Calculated properties

3R-InCuO₂, (112̄0) in-plane biaxial strain of +1.6%, no out-of-plane cell relaxation; PBEsol; ΔE vs. the undeformed cell: 7.225 meV per atom; mean in-plane stress (negative in compression): 5.405 GPa
Cr in Fm3̄m; LDA; density of states within about 0.2 eV of the Fermi energy: 1.692 states/eV per atom; avg. Fermi velocity vF: 3.530 10⁵ m/s
NiCr₂O₃ in P3̄m1; HSEsol; calculated energy band gap: 0.00 eV
VNbN₂ in Pmm2, ε_biax = +0.8% in the (001) plane; r2SCAN; lowest Γ-point phonon frequency excluding acoustic modes (imaginary reported as negative): 260.9 cm^-1
Sc₂O₂Se in I4/mmm; PBE; elastic tensor component C13: 37.42 GPa; elastic tensor component C33: 170.8 GPa; elastic tensor component C44: 2.59 GPa; polycrystalline Poisson's ratio ν (Hill average): 0.371
AlInSc₂O₆ in R3; MACE-MPA-0 (machine-learned potential); elastic tensor component C44: 83.70 GPa; polycrystalline Poisson's ratio ν (Hill average): 0.292; longitudinal sound speed in the polycrystalline material: 7.710 km/s; vt (polycrystal): 4.177 km/s; Debye temperature from elastic wave velocities: 617.1 K
Cu₇LiO₄ in P2/m; MACE-MPA-0+D3(BJ) (machine-learned potential) (remark: without LO-TO splitting); highest-frequency Γ mode without LO–TO splitting: 829 cm^-1
WC-type NbN, +3% strain applied along the [11̄00] axis; PET-MAD-S 1.6 (machine-learned potential); cell volume per atom: 11.2 Å³ per atom [measured: unstrained NbN (P-6m2): volume = 10.44 Å³/atom (diffraction)]
NbTaO₅ in Pmc2₁; r2SCAN; conduction-band effective mass: 0.69 m_0
Cr₂V₃C in P4₁32; PBE; max. atomic spin moment ms: 0.000 Bohr magnetons
In6AlN5As2 in R3m; revPBE; density of states within about 0.4 eV of the Fermi energy: 0.159 states/eV per atom
Zr2HfN3 in P-3m1; MACE-MPA-0 (machine-learned potential) (remark: without LO-TO splitting); highest-frequency Γ mode without LO–TO splitting: 481 cm^-1
SnSiO4 in I-4; HSE06@PBE; calculated energy band gap: 4.93 eV
SiO₂ in C222₁, ε_biax = -4.5% in the (100) plane; PBEsol (remark: doubtful); orientationally averaged effective hole mass (harmonic average): 2.390 m_0
NiCoSi₂ in P4/mmm, ε_biax = -1.2% in the (100) plane; PET-OMat-S (machine-learned potential) (remark: without LO-TO splitting); highest-frequency Γ mode without LO–TO splitting: 375 cm^-1
SnCa₆SiN₂ in Fm3̄m; MACE-MPA-0 (machine-learned potential); ΔEf: -0.72 eV/atom
ordered Hg₀.₅Zn₀.₅S in Cm, ε_biax = +1.5% in the (010) plane; r2SCAN; calculated energy band gap: 0.75 eV
CuAu-type BiLi; PW91 (remark: doubtful); density of states within about 0.2 eV of the Fermi energy: 0.339 states/eV per atom
IrLi in P6̄m2; PBE; ρλ along the c-axis: 656.2 10⁻¹⁶ Ω m²
ordered ZnSe₀.₅Te₀.₅ in P3m1; Stillinger-Weber (force field); cell volume per atom: 25.6 Å³ per atom
Au in Fm-3m; r2SCAN; elastic tensor component C44: 27.08 GPa; polycrystalline Poisson's ratio ν (Hill average): 0.441; longitudinal sound speed in the polycrystalline material: 3.116 km/s; vt (polycrystal): 1.014 km/s; Debye temperature from elastic wave velocities: 132.1 K [measured: C44 = 42 GPa (fcc, 298 K), Poisson's ratio = 0.42, longitudinal speed of sound = 3.24 km/s (approximate), transverse speed of sound = 1200 m/s (293 K, hard drawn), Debye temperature = 165 K (compiled low-temperature limit)]
Nb₂O₅ in Pmmn; PBE+D3(BJ); ρ_calc: 4.477 g/cc; average nearest-neighbor distance: 1.862 angstrom; lattice parameter a: 3.824 angstrom; cell length b: 12.97 angstrom; unit-cell parameter c: 3.976 angstrom; minimum pair distance r_min around Nb sites: 1.787 angstrom [measured: Nb2O5 (phase not stated): density = 4.6 g/cm³ (given as specific gravity)]
Nb₂TiZrN₄ in R3m, ε_biax = -1% in the (0001) plane; optB86b-vdW; density of states within about 0.2 eV of the Fermi energy: 0.416 states/eV per atom
CoCuAl2 in P3m1; LDA; magnetic moment per atom: 0.24 Bohr magnetons per atom